First-principles data

crystal & symmetry & system & lab value & functional & calculated E$_{g}$ [eV] \\
\hline
laurionite-type HPbOBr & - & - & - & HSE06@PBE & 4.0 \\
Bi$_{2}$Sb$_{2}$Se$_{3}$Te$_{3}$ & - & freestanding sheet & - & HSEsol & 1.3 \\
CaF$_{2}$ & Fm$\bar{3}$m & - & band gap = 12.0 eV (fluorite) & GW (G0W0@PBEsol) & 10.4 \\
ZrSnS$_{4}$ & P2/m & freestanding sheet, 3 layers & - & r2SCAN+rVV10 & 0.5 \\
3R-MoSe$_{2}$ & - & - & MoSe2 (R3m): optical gap = 1.54 eV (nanostructure, 1 layer, photoluminescence) & LDA (VWN) & 0.7 \\
SrF$_{2}$ & - & thin (111)-oriented layer, about 10 Å thick & - & LDA (VWN) & 6.2 \\
InGaN2 & Cm & - & In0.5Ga0.5N (alloy, wurtzite, P63mc): band gap = 1.75 eV (film, 295 K, optical absorption) & r2SCANh+D4 & 1.5 \\
Ga$_{5}$As$_{4}$Sb(100) & Imm2 & 4.1 Å film & - & PBE0@PBE & 2.7 \\
Al2 Ga1 In1 O6 & #8 & - & - & LDA & 2.4 \\
ellisite (Tl$_{3}$AsS$_{3}$) & - & - & - & GW (G0W0@PBE) & 1.6 \\
tetragonal BaO$_{2}$(001) & - & 6.9 Å film & - & HSE06@PBE & 4.2 \\
InGa$_{2}$As$_{3}$(100) & Imm2 & 8.2 Å film & - & PBE+D3(BJ) & 1.0 \\
bronze-phase TiO$_{2}$(100) & - & 5.8 Å film & TiO2 (TiO2 (B), C2/m): band gap = 3.0 eV (n-type) & r²SCAN & 3.7 \\
Fe$_{2}$SSe & P4mm & - & - & LDA & 0.0 \\
LuAl$_{3}$(0001) & P6$_{3}$/mmc & 6.9 Å film & bulk LuAl3 (Pm-3m): band gap = 0 eV (a metal, no gap) & GGA-PBEsol & 0.0 \\
Hg3In & Pmmn & (100) surface, 8.5 Å film & - & GGA-PBE & 0.0 \\